First-principles data

## tetragonal MgCu2SnTe4 (space group P-42m)
DFT-PBEsol results
calculated bandgap: 0.00 eV

## PdAl (space group Pnma)
HSEsol+SOC results
calculated bandgap: 0.00 eV

## monoclinic Ni4In3Sn3 (space group P2/c), 2 + 2 superlattice
WC results
calculated bandgap: 0.00 eV

## orthorhombic TaMn2B (space group Cmcm)
PBEsol+DMFT results
calculated bandgap: 0.00 eV

## hexagonal TiAu2 (space group P6/mmm)
SCAN+rVV10 results
calculated bandgap: 0.00 eV

## monoclinic Hf2ZrTiN2 (space group Pm), 1 + 1 superlattice
SG4 results
calculated bandgap: 0.00 eV

## UCuP2 (space group P4/nmm)
DFT-r2SCAN results
calculated bandgap: 0.00 eV

## MgSnN2 (space group Cm)
DSH results
calculated bandgap: 1.97 eV
expt.: MgSnN2 (alloy, Fm-3m): band gap = 2.3 eV

## trigonal Au2InSn (space group P-3m1), 2 + 2 superlattice
DFT-HSE06 results
calculated bandgap: 0.00 eV

## Sc3Ru2Co (space group P4/mmm)
DFT-HSE06 results
calculated bandgap: 0.00 eV

## tetragonal LaPtAuZn2 (space group P4/nmm)
DFT-r2SCAN results
calculated bandgap: 0.00 eV

## trigonal Pd4TeS (space group P-3m1), 2 + 2 superlattice
r²SCAN+rVV10 results
calculated bandgap: 0.00 eV